SevenNet-l3i5 (machine-learned potential) predicts that CrRu3Co2 intermetallic (Amm2, no. 38) has a Voigt–Reuss–Hill shear modulus of 70.32 GPa, a VRH Young's modulus of 192.3 GPa, a Hill-averaged Poisson ratio of 0.367, a longitudinal sound speed in the polycrystalline material of 5.744 km/s, a transverse sound velocity v_t of the polycrystalline aggregate of 2.629 km/s and a Θ_D (elastic) of 376.4 K.
DFT-PBEsol gives ordered Si0.5Ge0.4Sn0.1 (Imm2, no. 44) (at 4 GPa) a calculated band gap of 0.00 eV.
PET-OMat-S (machine-learned potential) gives Nb6IrCo intermetallic (I4/mmm, no. 139) a Voigt–Reuss–Hill shear modulus of 51.16 GPa, a VRH Young's modulus of 140.7 GPa, a c11 of 271.4 GPa, a c12 of 161.3 GPa, a c13 of 145.2 GPa and a c33 of 249.3 GPa.
DFT-PBEsol predicts that LaNi2C4 (lanthanum nickel carbide) (I41/amd, no. 141) has a ΔH_f of 0.61 eV per atom.
DFT-r2SCAN gives Mn2Ga5 intermetallic (P4/mbm, no. 127) (-4.5% biaxial strain in the (001) plane) a mean atomic volume of 13.9 A^3/atom. When unstrained Mn2Ga5 (P4/mbm) is measured, the volume is 15.19 Å³/atom (293 K, diffraction).
DFT-r2SCAN predicts that RuNiF6 (ruthenium nickel fluoride) (R-3, no. 148) has a theoretical density of 4.735 g/cc, a ⟨d_NN⟩ of 1.938 Å, an a of 4.938 Å, a unit-cell parameter c of 13.64 Å and a mean bond length between the Ru site and its 6 nearest neighbours of 1.932 Å.
SOGGA11 gives pseudobrookite-type Sc2TiO5 a calculated E_g^dir of 3.394 eV.
DFT-HSE06 predicts that nickel germanide (F-43m, no. 216) has a DOS near E_F (about ±0.2 eV) of 0.392 states/eV per atom and a mean Fermi velocity ⟨v_F⟩ of 10.74 10⁵ m/s.
revM11 predicts that C8O4Se2 (Pnnm) (at 1 GPa) has a calculated band gap of 7.05 eV.
MS1 predicts that Ca5B3O9F (Cm, no. 8) (+6.75% shear strain between [100] and [010]) has a strong optical absorption onset E_onset at 10 μm⁻¹ of 6.879 eV, an optical reflectivity at a wavelength of 589 nm of 6.519 %, a refractive index n (λ = 589 nm) of 1.686, an optical extinction coefficient at a wavelength of 589 nm of 0.000, a refractive index n (λ = 193 nm) of 2.057 and an optical extinction coefficient at a wavelength of 193 nm of 0.085.
DFT-r2SCAN gives Hg4SSe2Te (R3m) a mean atomic volume of 30.2 A^3/atom.
HSE06@PBE gives Ca2ZrSnS6 (calcium zirconium tin sulfide) (P21/c, no. 14) (+1.6% biaxial strain in the (001) plane, other dimensions held) a calculated band gap of 1.43 eV.
PET-OMAD-S (machine-learned potential) gives Zn5HgS6 (zinc mercury sulfide) (P1, no. 1) (remark: without LO-TO splitting) an ω_max(Γ) of 347 cm-1.
DFT-HSE06 predicts that MoRu2Co (Pmm2) has a mean atomic volume of 12.9 A^3/atom.
DFT-PBEsol predicts that Co4SiGe (Pmc21) has a ΔH_f of -0.37 eV per atom.
r²SCAN+D3(BJ) gives Ti2Cl3Br3 (Amm2) (+3% biaxial strain in the (010) plane) a median photon energy hν for optical transitions of 4.318 eV, a total energy per atom referenced to zero strain of 7.129 meV atom⁻¹ and a ⟨σ_∥⟩ (tension positive) of 1.584 GPa.